Computed values

SrHI (strontium hydride iodide) in P4/nmm; r²SCAN+rVV10; modulus of rigidity 15 GPa; elastic modulus 38 GPa
Ag₂CaS₂ in P3̄m1; HSE06 hybrid DFT; calculated electronic band gap 1.9 eV
Y2Co3P4 in Cmce; r2SCAN meta-GGA (remark: the magnetic order is undecided); maximum local moment m_max 1.23 μ_B; magnetization 0.12 T; magnitude of the spin polarisation P at the Fermi energy 6 %; E(lowest non-FM order) − E(FM) -6 meV per magnetic atom
Ni(NO3)2·2H2O in P21/c; r²SCAN+U+rVV10 (remark: the magnetic order is undecided); maximum local moment m_max 1.72 μ_B; magnetization 0.172 T; E(lowest non-FM order) − E(FM) 0.0 meV per magnetic atom
SnS₂ (tin disulfide) in Fd3̄m; r2SCAN meta-GGA; bulk modulus B 45 GPa; modulus of rigidity 30 GPa; elastic modulus 73 GPa; vs expt.: SnS2 (berndtite, P-3m1): bulk modulus = 29 GPa (single crystal, isothermal, linear P-V fit to 5 GPa, static compression)
4H-barium manganite; HSE06 hybrid DFT; maximum local moment m_max 2.57 μ_B; magnetization 0.00 T; E(lowest non-FM order) − E(FM) -63 meV per magnetic atom; vs expt.: BaMnO3 (P63cm): ordered moment = 1.31 μB (for Mn, at 1.7 K, by neutron diffraction, on a powder)
perovskite potassium zinc fluoride in Pm3̄m; AFQMC on cohesion (with the RPA's size correction); E_coh (AFQMC) 3.81 eV atom⁻¹; relative correlation contribution to the cohesive energy 27 %
Sc2Ni3Ge5 in Cmc21; r2SCAN meta-GGA; volume 15 Å³ per atom
ordered Mg₀.₅Zn₀.₅TiO₃(101̄7) in R3; r2SCAN meta-GGA; surface energy 1.1 J/m²
Cu₂SrO₃ in Cmmm; r²SCAN+U; heat of formation -1.6 eV atom⁻¹
KC₆O₃NH₄ in P2₁/c; evGW0 from r²SCAN; minimum direct band gap (evGW0) 4.52 eV
Rb₂KCO₃F in C2; HSE06 hybrid DFT; calculated electronic band gap 5.5 eV
GdScO3 in Pnma, (001) surface; r2SCAN meta-GGA; surface energy 1.5 J/m²
MnMgTe₂ in I4̄2d; HSE06 hybrid DFT; calculated smallest valence-to-conduction band separation at the same k-point 3.32 eV
Sc₆Sb₅Te in C2/m; r2SCAN meta-GGA; modulus of rigidity 43 GPa; elastic modulus 107 GPa
ordered CuGa₀.₅Al₀.₅Te₂(110) in I4̄; r2SCAN meta-GGA; surface energy 0.4 J/m²